crystal	space group	system	functional	mean atomic volume [Å3/atom]	measured
LiNa₃Cs₂SbAs	Pm	-	HSE	34.9	-
CdSrOTe	P6₃mc	-	AM05	25.7	-
Cd2ZnSSe2	Imm2	-	r²SCAN+SOC	25.4	-
Ca₄H₇F	P-43m	-	GGA-PBEsol	13.0	-
LaZn2Ge2	P-3m1	-	MACE-MPA-0 (machine-learned potential)	22.7	-
orthorhombic SnS	Pnma	2 GPa	GGA-PBEsol	22.4	SnS (Pnma) at ambient pressure: volume = 24.19 Å³/atom (diffraction)
SnSrO₃	Cmcm	-	LDA	12.7	SnSrO3 (Pnma): volume = 13.07 Å³/atom (diffraction)
Ag₂Ti	P4/nmm	-	r²SCAN	17.2	-
TiZr₂Ca₃N₆	C2/m	-	HSE	12.6	-
ZnHg₂PbTe₄	Pmm2	-	PET-MAD-S 1.6+D3(BJ) (machine-learned potential)	35.4	-
CrTa₅	C2/m	uniaxial strain ∥ [001]: +2%	HSE	17.2	-
monoclinic TaBiBa₂O₆	-	(100) biaxial strain, ε = +2%	LDA	15.7	-
SrO₃	Aea2	5 GPa	optPBE-vdW	13.7	-
antifluorite Mg₂Ge	-	-	GGA-PBEsol	21.5	-
ZrAl₂ZnN₄	Pm	-	HSE	12.0	-
TlSrO₆I	P312	-	r²SCAN+D3(BJ)-ATM	15.2	-